CuO (copper oxide) (P4<sub>2</sub>/mmc), at 8 GPa by DFT (PBE) -> average volume per atom 10.6 Å^3/atom [experiment: CuO (C2/c) at ambient pressure: volume 9.85 Å³/atom (diffraction)]
SiGe<sub>7</sub> (Amm2), strained +3.6% in shear between [100] and [010] by PET-OMat-S (machine-learned potential) -> E<sub>strain</sub> 3.180 meV/atom, tangential stress 1.181 GPa
vacancy-ordered double perovskite Cs<sub>2</sub>SnCl<sub>6</sub>, +2% (001) biaxial strain by DFT (PBE) (remark: without LO-TO splitting) -> top zone-centre optical mode 284 1/cm [experiment: unstrained Cs2SnCl6 (vacancy-ordered double perovskite, Fm-3m): highest zone-centre phonon 308 cm⁻¹ (powder, Raman spectroscopy)]
MnPtS4 (P2/m), on the lattice of TiPtS4 by rev-vdW-DF2 -> average nearest-neighbor distance 2.349 Å, average nearest-neighbor distance at the 6-coordinate Mn site 2.350 Å
La<sub>2</sub>MnCoSi<sub>2</sub> (lanthanum manganese cobalt silicide) (P-4m2), +3.6% uniaxial strain parallel to [110] by MACE-MPA-0 (machine-learned potential) -> average volume per atom 20.8 Å^3/atom
Li8HfO6 (R-3) by PET-OMAD-S (machine-learned potential) -> average volume per atom 8.7 Å^3/atom
Pb<sub>2</sub>ZrTiO<sub>6</sub> (lead zirconium titanium oxide) (P4/mmm), lattice fixed to that of Ba<sub>2</sub>ZrTiO<sub>6</sub> by mBJ (remark: doubtful) -> electron effective mass 0.98 m0
NbWMo<sub>2</sub>S<sub>8</sub> (niobium tungsten molybdenum sulfide) (Cm), +1.2% uniaxial strain parallel to [010] by GFN1-xTB (tight binding) -> calculated electronic band gap 0.00 eV